Simulation summary

* MgSiS3 (C2/c): PBEsol+D3(BJ) theoretical direct gap E_g,dir 1.946 eV
* orthorhombic SnBrI (Pnma): HSE06 theoretical direct gap E_g,dir 3.069 eV
* monoclinic C5H10N2Te2 (C2/c), at a pressure of 2 GPa: HSE06+D3(BJ) theoretical direct gap E_g,dir 2.085 eV, m_h* (harmonic average over directions) 0.755 m_e
* CrAl (Fd-3m), +1.5% biaxial strain in the (110) plane: GW (G0W0 from HSE06) theoretical direct gap E_g,dir 1.349 eV
* Cu2HPS4 (P1): HSE06 theoretical direct gap E_g,dir 2.466 eV
* Au4CdHgBr8 (Amm2): HSE06 theoretical direct gap E_g,dir 2.406 eV, median optical excitation energy 7.009 eV
* C16H10ZnN4O2 (P-1), at 4 GPa: LDA theoretical direct gap E_g,dir 2.324 eV
* stannite Cu2HgGeS4 (I-42m), -1% biaxial strain parallel to (100): HSE12+SOC theoretical direct gap E_g,dir 1.585 eV, strain energy per atom 1.040 meV atom⁻¹, average in-plane stress (σ_xx + σ_yy)/2 (tensile > 0) -0.831 GPa [lab value: unstrained Cu2HgGeS4 (high-temperature orthorhombic, Pmn21): band gap 1.6 eV]
* chalcopyrite ZGP, -0.5% biaxial strain parallel to (110): vdW-DF2 theoretical direct gap E_g,dir 0.467 eV [lab value: unstrained ZnGeP2 (chalcopyrite, I-42d): smallest direct gap 2.37 eV (300 K, A transition, pseudodirect material)]
* monoclinic AuPS2 (Pm): HSE06+D3(BJ) theoretical direct gap E_g,dir 1.688 eV
* monoclinic C6Br4O6Ru2 (C2/m), at a pressure of 8 GPa: GW (G0W0 from HSE06) theoretical direct gap E_g,dir 4.620 eV
* triclinic C10H6Se2 (P-1), +2% biaxial strain parallel to (001): r2SCAN+D3(BJ) theoretical direct gap E_g,dir 2.526 eV
* trigonal Zr2TiS4Se2 (P3m1): N12-SX theoretical direct gap E_g,dir 0.781 eV
* rhombohedral Al6N5As (R3), +0.5% biaxial strain parallel to (0001): HSE06 theoretical direct gap E_g,dir 3.172 eV, m_h* (harmonic average over directions) 0.858 m_e, strain energy per atom 0.699 meV atom⁻¹, average in-plane stress (σ_xx + σ_yy)/2 (tensile > 0) 1.923 GPa
* monoclinic Ga6PAs5 (Cm), -1% biaxial strain parallel to (010): PBEsol theoretical direct gap E_g,dir 0.694 eV
* orthorhombic RbLi2BrCl2 (Immm), -0.8% strain applied along the [010] axis: r2SCAN+rVV10 theoretical direct gap E_g,dir 5.659 eV
* Zn5HgSe3Te3 (P3m1), at 0.5 GPa: HSE06 theoretical direct gap E_g,dir 1.243 eV, median optical excitation energy 5.490 eV
* Ba2Bi2O5 (Ima2): HSE06 theoretical direct gap E_g,dir 2.471 eV
* cubic silicon dioxide (Ia-3d), +1.5% biaxial strain parallel to (111): r2SCAN theoretical direct gap E_g,dir 6.356 eV [lab value: unstrained SiO2 (P42/mnm): optical gap 8.75 eV (single crystal, 290 K, optical absorption threshold)]
* rhombohedral ordered Ga0.625Al0.375As (R3m): HSE06 theoretical direct gap E_g,dir 1.662 eV
* Li2NbVTe4 (P-6m2): PBEsol theoretical direct gap E_g,dir 0.426 eV
* alpha-SnSe (Pnma): MS2 theoretical direct gap E_g,dir 0.896 eV [lab value: smallest direct gap 1.07 eV (orthorhombic (GeS-type, Pnma), single crystal, 20 K, photoreflectance)]
* rhombohedral Sc3Ga2Al2N7 (R3m): r2SCANh+SOC theoretical direct gap E_g,dir 2.402 eV
* cubic KBaP (F-43m), +2.4% biaxial (110) strain at constant perpendicular cell length: AM05 theoretical direct gap E_g,dir 1.384 eV
* monoclinic C4H4N8 (P2_1/c), at a pressure of 6 GPa: r2SCAN+D3(BJ) theoretical direct gap E_g,dir 2.196 eV
* NaCuI6 (P-1), on the lattice of NaAuI6: PBEsol theoretical direct gap E_g,dir 0.368 eV
* trigonal Pb5SnS3Te3 (P3m1), +2.4% strain applied along the [0001] axis: r2SCAN theoretical direct gap E_g,dir 0.825 eV
* orthorhombic Ag2HgSiS4 (Pmn2_1), -4.5% biaxial strain parallel to (001): GW (G0W0 from PBEsol) theoretical direct gap E_g,dir 1.276 eV, median optical excitation energy 6.071 eV
* Cs2GeBr3Cl2I (Cm): PBEsol theoretical direct gap E_g,dir 0.524 eV
* Ba2PbMoO6 (I4/m): HSE12 theoretical direct gap E_g,dir 2.668 eV
* Ag4SnSiS2Te4 (Cm), +2.4% uniaxial strain along [010]: HSE06 theoretical direct gap E_g,dir 1.112 eV, strain energy per atom 1.839 meV atom⁻¹, uniaxial stress (+ tensile, − compressive) 0.691 GPa
* monoclinic CoTeI (P2_1/m): B3LYP theoretical direct gap E_g,dir 1.903 eV